Simulation summary

According to PET-OMAD-S (machine-learned potential), HfNbC2 (P4/mmm) (1/1 superlattice) has a V/N of 11.6 Å³/atom.
At the PBE level, InScN2 (P-4m2) shows a V/N of 15.2 Å³/atom.
At the PBE level, TaNbC (P3m1) shows a V/N of 14.1 Å³/atom.
According to PBEsol, LaMo2B2 (I4/mmm) has a V/N of 15.1 Å³/atom.
At the PBEsol level, TaTiC2 (P4/mmm) shows a V/N of 10.5 Å³/atom.
In experiments on FeTe2 (Pnnm), the volume is 21.44 Å³/atom (diffraction). At the PBEsol level, pyrite-type FeTe2 (Pa-3) shows a V/N of 19.7 Å³/atom.
Experiment gives NbC (Fm-3m) a volume of 11.16 Å³/atom (diffraction). According to r2SCAN, rock-salt NbC has a V/N of 11.3 Å³/atom.
According to PBEsol, L10 NiCu has a V/N of 10.8 Å³/atom.
At the r2SCAN level, TaSiC2 (P3m1) shows a V/N of 12.3 Å³/atom.
According to PET-OMat-S (machine-learned potential), GaB2As2Sb (I-4m2) has a V/N of 18.6 Å³/atom.
Experiment gives unstrained ZnTe (F-43m) a volume of 28.22 Å³/atom (diffraction). At the Stillinger-Weber (force field) level, cubic ZnTe (+3% (001) biaxial strain) shows a V/N of 29.1 Å³/atom.
Experiment gives ZnAl2S4 (Fd-3m) a volume of 17.88 Å³/atom (diffraction). At the PBEsol+D3 level, α-ZnAl2S4 shows a V/N of 17.4 Å³/atom.
Experimentally, Be (P63/mmc) at ambient pressure has a volume of 8.11 Å³/atom (diffraction). At the PET-OMAD-S (machine-learned potential) level, Be (P6_3/mmc) (P = 1.5 GPa) shows a V/N of 7.7 Å³/atom.
In the lab, unstrained GaAs (F-43m) shows a volume of 22.59 Å³/atom (diffraction). At the Tersoff (force field) level, zinc-blende GaAs (F-43m) (-1.2% uniaxial strain along [110]) shows a V/N of 22.5 Å³/atom.
In the lab, Si (Fd-3m) shows a volume of 20.02 Å³/atom (diffraction). According to vdW-DF-cx, Si-II has a V/N of 15.5 Å³/atom.
According to LDA, TiAgAl2 (P-6m2) has a V/N of 15.6 Å³/atom.
At the SCAN level, HfSiC2 (R3m) (+1.2% biaxial strain in the (0001) plane) shows a V/N of 13.3 Å³/atom.
Measurements on SiC (F-43m) find a volume of 10.35 Å³/atom (diffraction). At the PBE level, zinc-blende SiC shows a V/N of 10.5 Å³/atom.
Measurements on Hf (P63/mmc) find a volume of 22.35 Å³/atom (diffraction). At the PBEsol level, Hf (Fm-3m) shows a V/N of 21.5 Å³/atom.
Experiment gives AgIn2 (I4/mcm) at ambient pressure a volume of 22.17 Å³/atom (diffraction). At the PBEsol level, φ-AgIn2 (P = 1 GPa) shows a V/N of 21.5 Å³/atom.
At the PBEsol level, Mg2FeCl6 (Fm-3m) (remark: doubtful) shows a V/N of 19.7 Å³/atom.
Measurements on ZnS (F-43m) at ambient pressure find a volume of 19.09 Å³/atom (diffraction). According to PET-OMAD-S+D3(BJ) (machine-learned potential), zinc-blende ZnS (F-43m) (at 3 GPa) has a V/N of 18.1 Å³/atom.
Experiment gives Cu (Fm-3m) at ambient pressure a volume of 11.49 Å³/atom (180 K, diffraction). At the PBEsol level, Cu (Fm-3m) (at 16 GPa) shows a V/N of 10.5 Å³/atom.
In the lab, Ag3In (Pm-3m) shows a volume of 17.79 Å³/atom (diffraction). According to optB86b-vdW, Ag3In (P-3m1) has a V/N of 18.8 Å³/atom.
According to PBE, HfZrC2 (R-3m) has a V/N of 12.7 Å³/atom.
As measured, LiAg (Pm-3m) has a volume of 15.90 Å³/atom (diffraction). At the r2SCAN level, CsCl-type LiAg shows a V/N of 15.5 Å³/atom.
Experiment gives Ca (Fm-3m) a volume of 43.93 Å³/atom (298 K, diffraction). According to PBEsol, hcp Ca (P63/mmc) (started as hcp) has a V/N of 40.8 Å³/atom.
According to r2SCAN, GaAl3As4 (P-43m) has a V/N of 22.9 Å³/atom.
According to PET-OMat-S (machine-learned potential), PtCu3 (P-6m2) has a V/N of 13.0 Å³/atom.
When NaI (Fm-3m) at ambient pressure is measured, the volume is 33.90 Å³/atom (diffraction). According to PBEsol, NaI (Fm-3m) (P = 0.5 GPa) has a V/N of 31.8 Å³/atom.
According to optB88-vdW, AgCuAl2 (P3m1) has a V/N of 15.6 Å³/atom.
Measurements on MgH2O2 (P-3m1) find a volume of 8.15 Å³/atom (diffraction). At the PET-MAD-S 1.6+D3(BJ) (machine-learned potential) level, brucite MgH2O2 (P-3m1) shows a V/N of 7.8 Å³/atom.